Calculated properties

Compound, Space group, System, measured, Method, Remark, Result
CdTiO3, Cmc21, -, "CdTiO3 (R-3): formation enthalpy = -1231 kJ/mol (298 K, Barin's thermochemical tables)", SCAN+rVV10, doubtful: it includes the strain energy of another functional's geometry, formation enthalpy -2.52 eV atom⁻¹
Cr2WRh9, "P-3m1, no. 164", -, -, DFT (r2SCAN), -, density of states within about 0.4 eV of the Fermi energy 0.891 states/eV per atom; electron spin polarization in an energy window around E_F 29.34 %; largest single-site spin moment (m_max) 2.845 Bohr magnetons
Mn3V2O8, P-1, -, Mn3V2O8 (Cmce): volume = 11.99 Å³/atom (diffraction), DFT (r2SCAN), -, volume per atom 12.9 Å^3/atom
InAl4AsSb4, "R3m, no. 160", lattice fixed to that of InGa4AsSb4, -, DFT (r2SCAN), -, calculated minimum direct band gap 0.322 eV